formula	symmetry	system	method	remark	result	expt.
LiO (lithium peroxide)	Pnma	(001) slab, 12.3-Å-thick slab	hybrid DFT (HSE06)	-	computed band gap E_g 3.98 eV	bulk LiO (P63/mmc): optical gap = 3.0 eV (powder, 295 K, UV/Vis diffuse reflectance)
Na2RbSbO4 (100) surface	I-42m	5.9-Å-thick slab	MS-PBEl	doubtful: it includes the strain energy of another functional's geometry	surface energy σ 0.36 J m-2	-
ordered In0.75Ga0.25P0.375As0.625	P1	neutral Ga-on-P antisite defect (next to 2 Ga and 2 In), 32 atoms per supercell	hybrid DFT (HSE06)	-	computed widest gap in the density of states around E_F 0.335 eV; computed ε(lowest unoccupied) − ε(highest occupied) 0.000 eV	-
clinoenstatite-type magnesium metagermanate	-	Au atom occupying a Mg lattice site (site 1 of 2), 1 in every 8 substituted	DFT (r2SCAN)	-	total magnetization of the cell 1 μ_B; largest atomic spin magnetic moment 0.544 μ_B	-
tetragonal scheelite bismuth vanadate	I41/a	Mn atom occupying a vanadium lattice site, 1 in every 4 substituted	DFT (r2SCAN)	-	a-axis lattice constant 5.107 Å; unit-cell edge length c 11.64 Å; average nearest-neighbor distance at the 4-coordinate dopant site 1.699 Å; atomic volume change ΔΩ/Ω_0 -0.355 %	-
Ge2Se3	R-3m	P atom occupying a Se lattice site (6-fold site), 1 in every 21 substituted	DFT (PBEsol)	-	density of states N(E) averaged over approximately E_F ± 0.4 eV 0.417 states/eV per atom	-
ordered BeCd0.25Zn0.75Te2	P3m1	Bi atom occupying a Zn lattice site (site 2 of 3), with 16.7% bismuth	DFT (PBEsol)	-	computed ε(lowest unoccupied) − ε(highest occupied) 0.000 eV	-
intermetallic TiIrCuAl (110) surface	F-43m	4.3-Å-thick slab	DFT (r2SCAN)	-	surface energy σ 1.96 J m-2	-